Computed values

Cu2Au3Sn (space group #65) by DFT-r2SCAN → elastic-constant Debye temperature TD 155.7 K
CuTi4Al5 (space group #123) by DFT-PBEsol → near-Fermi-level density of states (DOS, window half-width ≈ 0.2 eV) 0.738 states/eV per atom, Hill shear modulus 68.67 GPa, Young's modulus (Voigt–Reuss–Hill average) 173.5 GPa, stiffness matrix element C11 207.1 GPa, stiffness matrix element C12 61.90 GPa, stiffness matrix element C13 100.6 GPa
WInO4 (space group #164), (10-10)-plane biaxial strain: -3% by DFT-r2SCAN → CBM effective mass 2.01 mₑ
ε-Cu3Sn (space group Pmmn) by DFT-r2SCAN → calculated band gap 0.00 eV; vs observed: Cu3Sn (phase not stated): band gap 0 eV (a metal, no gap)
HfZrGeSe6 (space group #156) by DFT-PBEsol → V/N 21.4 Å³ per atom
NaCa3Ta4N8 (space group #166), -0.75% uniaxial deformation along [11-20] by PET-OMat-S (machine-learned potential) → energy relative to the unstrained structure 0.723 meV atom⁻¹, σ_uniaxial (tensile > 0) -2.575 GPa
Sn3ZrSSe7 (space group #8) by r²SCAN+rVV10 → incompressibility 32 GPa
InSnBi (space group #8) by RPA@r²SCAN (remark: doubtful: it includes the strain energy of another functional's geometry) → formation energy per atom 0.10 eV per atom
InGe (space group #216) by DFT-PBEsol → near-Fermi-level density of states (DOS, window half-width ≈ 0.2 eV) 0.658 states/eV per atom, average band velocity magnitude at EF 7.096 10⁵ m/s, stiffness matrix element C11 43.60 GPa, stiffness matrix element C12 47.54 GPa, stiffness matrix element C44 -1.11 GPa
GaSnBi (space group #107), (100)-plane biaxial strain: +0.5% by DFT-r2SCAN → V/N 25.9 Å³ per atom
Hf3Pd2In3 (space group P-62m) by r²SCAN+SOC → V/N 20.0 Å³ per atom
Ag3BiSe4 (space group #25) by DFT-PBEsol → near-Fermi-level density of states (DOS, window half-width ≈ 0.4 eV) 0.638 states/eV per atom, energy relative to the ordered I-42m structure 33.87 meV atom⁻¹
Ag3NbSeTe3 (space group R3m), Cm order with 50% unlike pairs by DFT-PBEsol → V/N 30.3 Å³ per atom
Mn3B4 (space group #71), (010)-plane biaxial strain: +1% by DFT-PBEsol → a-axis length 2.947 Å, unit-cell parameter b 2.918 Å, c-axis lattice parameter 12.76 Å, ρ_calc 6.300 g/cm3, mean nearest-neighbour distance 1.916 Å, shortest bond length from B to its first coordination sphere 1.715 Å; vs observed: Mn3B4 (Immm): a = 2.96, b = 3.032, c = 12.86 Å (diffraction, on the paper's own axes); unstrained Mn3B4 (orthorhombic, Immm): density 5.98 g/cm³ (theoretical density)
In5AlSb6 (space group #6) by DFT-r2SCAN → V/N 34.2 Å³ per atom
W2HfS2Se2Te2 (space group #156) by PBEsol+SOC → near-Fermi-level density of states (DOS, window half-width ≈ 0.2 eV) 0.358 states/eV per atom